Computed values

- B4PAs2Sb in Cm: RS-DDH calculated largest energy gap near the Fermi level 1.318 eV, calculated occupied-unoccupied gap 1.318 eV
- monoclinic Ga<sub>3</sub>AlP<sub>2</sub>Sb<sub>2</sub> in C2, #5: HSE calculated largest energy gap near the Fermi level 1.625 eV, calculated occupied-unoccupied gap 1.625 eV
- tetragonal InGaB<sub>2</sub>N<sub>4</sub> in I-42m, #121: r2SCAN0 calculated largest energy gap near the Fermi level 4.345 eV, calculated occupied-unoccupied gap 4.345 eV
- orthorhombic RbKPdBr<sub>4</sub> in Pmmm, #47, neutral K on the Rb site, 28-atom supercell: GGA-PBEsol calculated largest energy gap near the Fermi level 1.475 eV, calculated occupied-unoccupied gap 1.256 eV
- rhombohedral RbTlI<sub>2</sub> in R3m, #160, Pb replacing Tl, substituted fraction x = 1/7: HSE calculated largest energy gap near the Fermi level 2.617 eV, total magnetic moment per cell 1 Bohr magnetons
- triclinic Ba<sub>2</sub>Se<sub>3</sub>S in P1, #1, As replacing Se (site 2 of 3), substituted fraction x = 1/18: HSE calculated largest energy gap near the Fermi level 1.073 eV, calculated occupied-unoccupied gap 1.073 eV, total magnetic moment per cell 1 Bohr magnetons, largest atomic spin magnetic moment 0.297 Bohr magnetons
- trigonal Na<sub>2</sub>Nb<sub>2</sub>Se<sub>3</sub>S in P3m1, #156, neutral vacant Se site (site 3 of 3), 32-atom supercell: evGW@r2SCAN calculated largest energy gap near the Fermi level 0.868 eV, calculated occupied-unoccupied gap 0.868 eV
- cubic ZnO<sub>2</sub> in Pa-3, #205: DD-RSH-CAM calculated largest energy gap near the Fermi level 6.683 eV, calculated occupied-unoccupied gap 6.683 eV; vs observed: ZnO2 (Pa-3): band gap = 4.6 eV (nanostructure, optical absorption)
- tetragonal YGa<sub>6</sub>AlN<sub>8</sub> in P-42m, #111, neutral interstitial Al, 32-atom supercell: HSE calculated largest energy gap near the Fermi level 0.867 eV, calculated occupied-unoccupied gap 0.831 eV, total magnetic moment per cell 1 Bohr magnetons, largest atomic spin magnetic moment 0.177 Bohr magnetons
- YC3O6H3 in R3m: HSE calculated largest energy gap near the Fermi level 5.906 eV, calculated occupied-unoccupied gap 5.906 eV
- Au2SeCl2 in P-1: HSE06+D3(BJ) calculated largest energy gap near the Fermi level 1.443 eV, calculated occupied-unoccupied gap 0.554 eV
- rhombohedral CsNaPb<sub>2</sub>Br<sub>6</sub> in R3, #146, neutral vacant Br site (site 2 of 2), 30-atom supercell: HSE calculated largest energy gap near the Fermi level 1.924 eV, calculated occupied-unoccupied gap 1.144 eV, total magnetic moment per cell 1 Bohr magnetons, largest atomic spin magnetic moment 0.291 Bohr magnetons